Simulation summary

compound & expt. & theory & remark & result \\
\hline
NaCl-type potassium iodide & KI (Fm-3m): highest zone-centre phonon = 101 cm⁻¹ (film, far-infrared transmission) & optB88-vdW & without LO-TO splitting & highest-frequency Γ mode without LO–TO splitting 108 cm^-1 \\
orthorhombic neodymium ferrite & - & r2SCAN meta-GGA & in its own antiferromagnetic order; 4f moments left out & net magnetization 0.00 μB/atom \\